{"formula": "CaNTe3", "sg": "R-3", "xc": "r2SCAN", "remark": "doubtful: it includes the strain energy of another functional's geometry", "E_form [eV/atom]": -0.2}
{"formula": "AlGaIn2S6", "sg": "P-6m2", "case": "P = 4 GPa", "xc": "PET-OMAD-S (machine-learned potential)", "remark": "without LO-TO splitting", "maximum zone-center phonon frequency (no LO-TO splitting) [cm-1]": 477}
{"formula": "Pb7C3Ge4", "sg": "R3m", "xc": "PBE", "density of states N(E) averaged over approximately EF ± 0.4 eV [states/eV per atom]": 0.246}
{"formula": "zinc blende aluminum monophosphide", "sg": "F-43m", "case": "uniaxial [001] strain of +1.5%", "expt.": "unstrained AlP (F-43m): smallest direct gap = 3.62 eV", "xc": "HSE06@PBE", "calculated smallest direct gap [eV]": 4.074}
{"formula": "Al4HgMgO8", "sg": "F-43m", "xc": "PBE+D4", "remark": "doubtful: it includes the strain energy of another functional's geometry", "E_form [eV/atom]": -2.7}
{"formula": "α-elemental tin", "sg": "Fd-3m", "expt.": "C11 = 69 GPa (cubic, single crystal), C12 = 29 GPa (diamond), C44 = 36.2 GPa (gray tin, 300 K); Sn (body-centred tetragonal, I41/amd): shear modulus = 19 GPa, Young's modulus = 55 GPa", "xc": "LDA", "density of states N(E) averaged over approximately EF ± 0.2 eV [states/eV per atom]": 0.068, "modulus of rigidity (Hill average) [GPa]": 22.94, "E_Hill [GPa]": 58.79, "elastic stiffness constant C11 [GPa]": 66.29, "elastic stiffness constant C12 [GPa]": 34.12, "elastic stiffness constant C44 [GPa]": 29.10}
{"formula": "Cd4SnSeTe4", "sg": "R3m", "case": "cell parameters taken from SnPb4SeTe4", "xc": "PBEsol", "calculated Eg [eV]": 0.0}
{"formula": "NiFe2", "sg": "Fm-3m", "xc": "PET-OMat-S (machine-learned potential)", "lowest optical phonon frequency at Γ (imaginary shown as negative) [cm-1]": 193.8}
{"formula": "lanthanum silver oxysulfide (LaAgOS)", "sg": "P3m1", "case": "P = 0.5 GPa", "xc": "LAK", "remark": "doubtful: this method may have relaxed the cell to another structure than the given one", "calculated smallest direct gap [eV]": 0.395}
{"formula": "rhombohedral AlBiO3", "sg": "R3c", "xc": "PBEsol", "cell volume per atom [Å³ per atom]": 11}
{"formula": "AlB5N6", "sg": "Amm2", "xc": "PET-MAD-S 1.6+D3(BJ) (machine-learned potential)", "E_form [eV/atom]": -1.2}
{"formula": "NiPtFeCo", "sg": "Pmmm", "xc": "LDA (VWN)", "remark": "doubtful", "average vF [10⁵ m/s]": 3.155}
{"formula": "tetragonal ferrous telluride", "sg": "P4/nmm", "expt.": "ordered moment = 2 μB (for Fe, approximate, slightly off-stoichiometric)", "xc": "rev-vdW-DF2", "density of states N(E) averaged over approximately EF ± 0.2 eV [states/eV per atom]": 0.711, "average vF [10⁵ m/s]": 2.898, "spin polarization around the Fermi energy [%]": 14.42, "maximum spin magnetic moment on a single atom [Bohr magnetons]": 1.972, "energy relative to the P63/mmc phase [meV per atom]": -69.23}
{"formula": "spinel cadmium indium oxide", "case": "under biaxial strain of +1.5% in the (001) plane", "xc": "PBEsol", "total energy per atom referenced to zero strain [meV per atom]": 2.235, "average in-plane stress (σxx + σyy)/2 (tensile > 0) [GPa]": 2.003}
{"formula": "manganese gallium nitride (Mn3GaN)", "sg": "Pm-3m", "case": "alternating spin-up and spin-down (111) planes", "xc": "PBEsol", "total magnetic moment per atom [Bohr magnetons per atom]": 0.0}
{"formula": "TiZrMg2O6", "sg": "Fm-3m", "xc": "MACE-MPA-0 (machine-learned potential)", "lowest optical phonon frequency at Γ (imaginary shown as negative) [cm-1]": -297.5}
{"formula": "TaNbW2", "sg": "Pm", "xc": "revPBE", "remark": "doubtful: it includes the strain energy of another functional's geometry", "energy relative to the P2/m ordering [meV per atom]": -4.648}
{"formula": "Cd3CTe", "sg": "Pmmm", "case": "P = 2 GPa", "xc": "PBE", "density of states N(E) averaged over approximately EF ± 0.2 eV [states/eV per atom]": 0.239}
{"formula": "Hg3Zr", "sg": "Pm-3m", "xc": "optB88-vdW", "remark": "doubtful", "average vF [10⁵ m/s]": 3.777}
{"formula": "KNbO3", "sg": "P4mm", "case": "-1.5% uniaxial strain along [110]", "expt.": "unstrained KNbO3 (P4mm): volume = 12.98 Å³/atom (diffraction)", "xc": "PET-OMAD-S (machine-learned potential)", "cell volume per atom [Å³ per atom]": 13}
{"formula": "In2BSbAs2", "sg": "Imm2", "case": "under biaxial strain of -0.75% in the (001) plane", "xc": "PBEsol", "cell volume per atom [Å³ per atom]": 24}
{"formula": "Si2GeSn", "sg": "P-4m2", "case": "+1% biaxial strain in the (110) plane", "xc": "r2SCAN", "total energy per atom referenced to zero strain [meV per atom]": 1.887, "average in-plane stress (σxx + σyy)/2 (tensile > 0) [GPa]": 1.296}
{"formula": "NbZrSiGe", "sg": "Pmm2", "xc": "LDA", "maximum distance from Ge to its first-shell neighbors [angstrom]": 3.326}
{"formula": "AgCoGe2", "sg": "Pmn2_1", "xc": "PBEsol", "cell volume per atom [Å³ per atom]": 15}
{"formula": "SnVS4", "sg": "P3m1", "case": "under biaxial strain of -1.5% in the (0001) plane", "xc": "PBE+D3(BJ)", "cell volume per atom [Å³ per atom]": 19}
{"formula": "titanium orthosilicate (TiSiO4)", "sg": "F-43m", "case": "P = 6 GPa", "xc": "BLYP", "remark": "doubtful", "directional harmonic mean hole mass ⟨1/mh*⟩⁻¹ [m0]": 1.608}
{"formula": "AlRu2Mn", "sg": "I4/mmm", "case": "under biaxial strain of -3% in the (001) plane", "xc": "r2SCAN+rVV10", "total magnetic moment per atom [Bohr magnetons per atom]": 0.0}
{"formula": "BiMgLi", "sg": "P4/nmm", "xc": "PBEsol", "density of states N(E) averaged over approximately EF ± 0.2 eV [states/eV per atom]": 0.211, "modulus of rigidity (Hill average) [GPa]": 20.31, "E_Hill [GPa]": 51.54, "elastic stiffness constant C11 [GPa]": 63.72, "elastic stiffness constant C12 [GPa]": 31.82, "elastic stiffness constant C13 [GPa]": 21.93}
{"formula": "Ni2Ru3", "sg": "P4/mmm", "xc": "revTPSS", "remark": "doubtful: it includes the strain energy of another functional's geometry", "E_form [eV/atom]": 0.2}
{"formula": "ordered Si0.5Ge2.5N4", "sg": "Pm", "xc": "PET-MAD-S 1.6+D3(BJ) (machine-learned potential)", "cell volume per atom [Å³ per atom]": 12}
{"formula": "beta-Sn-type indium monoantimonide", "case": "under biaxial strain of -0.8% in the (001) plane", "expt.": "unstrained InSb (F-43m): density = 5.77 g/cm³ (300 K)", "xc": "PBEsol", "a-axis lattice constant [angstrom]": 5.763, "length of lattice vector c [angstrom]": 3.173, "ρ [g cm⁻³]": 7.455, "⟨dNN⟩ [angstrom]": 2.989, "minimum first-shell coordination distance d_min of In [angstrom]": 2.989, "maximum distance from In to its first-shell neighbors [angstrom]": 3.173}
{"formula": "NiPdPtFe", "sg": "Pmmm", "xc": "MACE-MPA-0 (machine-learned potential)", "cell volume per atom [Å³ per atom]": 14}